Computed values

compound	symmetry	case	method	volume [Å³/atom]	lab value
Zn4SnGeSi2N8	P1	-	SevenNet-l3i5+D3(BJ) (machine-learned potential)	11	-
TlI	F-43m	-	LDA	54	TlI (Pm-3m): volume = 36.99 Å³/atom (diffraction)
RuTiPb2O6	I4/m	uniaxial strain ε = -1.6% along [001]	PBEsol	12	-
Co3Ti3GeSi2	P-6	uniaxial strain ε = +2.4% along [1-100]	PET-OMat-S (machine-learned potential)	13	-
Al2Ga3InN6	P-4m2	under biaxial strain of -2.25% in the (110) plane	PET-OMat-S (machine-learned potential)	12	-
TiTa2N3	P-6	-	PBEsol	11	-
WNbS3Se	P3m1	under biaxial strain of -2.4% in the (0001) plane	PBE+D3(BJ)	18	-
ZrHfSrBaO6	F-43m	-	PBE	15	-